Calculated properties

[PBEsol] ordered K0.5Na0.5CuSe (P-3m1): volume = 22 Å³/atom
[r²SCAN] Rb2Cs2OAt2 (I4/mmm): volume = 45 Å³/atom
[N12] ordered CuIn0.5Ga0.5Te2 (I-42m), +0.5% biaxial strain in the (001) plane: volume = 29 Å³/atom
[LDA] Ga2Te3 (digallium tritelluride) (I41md), -0.75% biaxial strain in the (001) plane: volume = 33 Å³/atom
[MACE-MPA-0 (machine-learned potential)] W2VNb (Fm-3m): volume = 16 Å³/atom
[PBEsol] Ta2Ge (I4/mmm): volume = 17 Å³/atom
[PBEsol] CsBrF2 (R-3m): volume = 23 Å³/atom
[PBEsol] ordered Sr0.25Ca0.75Te0.5S0.5 (Cmmm), +1.5% biaxial strain in the (001) plane: volume = 29 Å³/atom
[HSE06] Cu2NiSi (I4/mmm): volume = 11 Å³/atom
[PET-OMat-S (machine-learned potential)] LiInS2 (lithium indium sulfide) (P3m1): volume = 21 Å³/atom; vs measured: LiInS2 (Pna21): volume 22.43 Å³/atom (diffraction)
[mBEEF] Fe2CrCSn (P4/mmm): volume = 12 Å³/atom
[r²SCAN] Ti3VC2N2 (P4/mmm): volume = 9 Å³/atom